Simulation summary

Rb3CoO2 (Pnma, No. 62)
functional: r2SCAN and HSE06
ε∞: 3.31
ε_ionic: 5.25
index of refraction: 1.82
linear birefringence: 0.077
normal-incidence reflectivity from ε∞: 0.085
electronic polarisability: 15.2 Å³ per formula unit

YGG (Ia-3d, No. 230)
functional: r2SCAN
ε∞: 3.84
ε_ionic: 8.70
index of refraction: 1.96
linear birefringence: 0.000
normal-incidence reflectivity from ε∞: 0.105
electronic polarisability: 26.9 Å³ per formula unit
measured: electronic permittivity = 3.72 (garnet), refractive index = 1.93 (single crystal, at 633 nm)

NaC2O3N2H3 (P21/m, No. 11)
functional: HSE06
ε∞: 2.87
index of refraction: 1.69
linear birefringence: 0.648
normal-incidence reflectivity from ε∞: 0.066
electronic polarisability: 10.0 Å³ per formula unit

Sr2MnWO6 (P21/c, No. 14)
functional: r2SCAN+U and HSE06
ε∞: 4.28
ε_ionic: 21.5
index of refraction: 2.07
linear birefringence: 0.007
normal-incidence reflectivity from ε∞: 0.121
electronic polarisability: 16.2 Å³ per formula unit

LiIrF6 (R-3, No. 148)
functional: r2SCAN and HSE06
ε∞: 2.50
ε_ionic: 2.89
index of refraction: 1.58
linear birefringence: 0.002
normal-incidence reflectivity from ε∞: 0.051
electronic polarisability: 7.82 Å³ per formula unit

Sr2CdAs2 (Cmc21, No. 36)
functional: r2SCAN and r2SCAN+rVV10
ε∞: 8.82
ε_ionic: 6.59
index of refraction: 2.97
linear birefringence: 0.044
normal-incidence reflectivity from ε∞: 0.246
electronic polarisability: 24.6 Å³ per formula unit

BaBi2Ta2O9 (I4/mmm)
functional: r2SCAN
remark: has imaginary modes
ε∞: 5.57
index of refraction: 2.36
linear birefringence: 0.104
normal-incidence reflectivity from ε∞: 0.164
electronic polarisability: 27.7 Å³ per formula unit
highest polar LO phonon frequency: 791 cm-1

caesium metavanadate (Pbcm, No. 57)
functional: r2SCAN
ε∞: 3.08
ε_ionic: 4.20
index of refraction: 1.76
linear birefringence: 0.089
normal-incidence reflectivity from ε∞: 0.075
electronic polarisability: 9.50 Å³ per formula unit

KLiSi2O5 (P21, No. 4)
functional: r2SCAN
ε∞: 2.40
ε_ionic: 4.16
index of refraction: 1.55
linear birefringence: 0.013
normal-incidence reflectivity from ε∞: 0.046
electronic polarisability: 8.92 Å³ per formula unit
measured: KLiSi2O5 (phase not stated): refractive index = 1.536 (at 589 nm, least principal value)

strontium iron niobate (I4/m, No. 87)
functional: HSE06
ε∞: 4.76
index of refraction: 2.18
linear birefringence: 0.007
normal-incidence reflectivity from ε∞: 0.138
electronic polarisability: 16.6 Å³ per formula unit

LaSnF7 (P21/c, No. 14)
functional: HSE06
ε∞: 2.11
index of refraction: 1.45
linear birefringence: 0.006
normal-incidence reflectivity from ε∞: 0.034
electronic polarisability: 9.53 Å³ per formula unit

trimagnesium dinitride (R-3c, No. 167)
functional: HSE06
ε∞: 5.19
index of refraction: 2.28
linear birefringence: 0.170
normal-incidence reflectivity from ε∞: 0.152
electronic polarisability: 8.32 Å³ per formula unit
measured: Mg3N2 (Ia-3): refractive index = 2.3 (film, at 886 nm, spectroscopic ellipsometry)